Calculated properties

With AM05, we obtain for the (11-20) surface of LaYZn2In2 [P-3m1] (4.6 Å film) a density of states within about 0.2 eV of the Fermi level of 0.873 states/eV per atom.
With r2SCAN, we obtain for the neutral point defect v_O (site 1 of 2) in Mg2CoWO6 [R3, no. 146] (40-atom cell) a net spin moment of the cell of 10 μB and a largest spin moment on one atom of 2.580 μB.
With r2SCAN, we obtain for the neutral point defect v_Al in Ga5Al2As7 [Imm2, no. 44] (28-atom cell) a mean outward shift of the defect site's first shell of neighbours of -0.179 Å and a largest shift of a host atom of 0.283 Å.
With PBEsol, we obtain for Hf3Zr7Ga3Sb3 [P-62m] a density of states within about 0.4 eV of the Fermi level of 0.604 states/eV per atom.
Calculations on the (11-20) BaMgAgGa surface [R3m, no. 160] (4.7 Å film) with r2SCAN yield a work function of 3.12 eV.
Calculations on Pt substituting for Au (5-fold site) in YAu2Al4Si [P4/nmm] (1 in 8) with PET-OMAD-S (machine-learned potential) yield a substitution energy of -1.49 eV.
With PBEsol, we obtain for the (001) surface of ZrTiO4 [C2/m] (14.4 Å film) a computed smallest direct gap of 2.832 eV. As measured, bulk ZrTiO4 (alloy, Pbcn) has a band gap of 3.65 eV (diffuse reflectance at room temperature).
With r2SCAN, we obtain for a neutral Sc interstitial in BaScIrO6 [P312] (27-atom cell) a largest shift of a host atom of 0.332 Å.
With r2SCAN, we obtain for MgY2Sc [P4/mmm, no. 123] a density of states within about 0.2 eV of the Fermi level of 1.492 states/eV per atom and a mean Fermi velocity of 1.640 10⁵ m/s.
With rVV10, we obtain for a thin (010)-oriented layer of AuAsTe (about 8 Å thick (on the ordered crystal's own axes)) a work function of 4.64 eV.
Calculations on the neutral point defect Li_i in ordered WS0.5Se1.5 [Imm2, no. 44] (24-atom cell, from the pure elements) with r²SCAN+rVV10 (remark: doubtful: the cells may differ in a second way, such as a distortion that only some of them made, so their differences needn't come from the stated change) yield a formation energy of -0.21 eV.
With HSEsol, we obtain for the (110) Ca5Zn4Ge surface [P4/mmm, no. 123] (7.6 Å film) a computed band gap of 0.00 eV.
Calculations on the point defect Br_S (site 1 of 2) in Sc4S3 [Cmmm, no. 65] (1 in 12) with HSE06 (remark: doubtful: it includes the strain energy of another functional's geometry) yield a substitution energy of 2.44 eV.
With r2SCAN, we obtain for the neutral point defect Ga_As (site 4 of 4) in ordered Ga0.25Al0.75As [P3m1, no. 156] (32-atom cell) (remark: doubtful) a net spin moment of the cell of 0.113 μB and a largest spin moment on one atom of 0.022 μB.
With r²SCAN+SOC, we obtain for the point defect La_Ca (18-fold site) in Ca3Pt4Zn7 [P-1, no. 2] (1 in 6) (remark: doubtful: it includes the strain energy of another functional's geometry) a substitution energy of -0.78 eV.
With HSE12s, we obtain for a thin (010)-oriented layer of RhCu5 (about 7 Å thick, with Pt for the outermost Cu) a work function of 5.55 eV.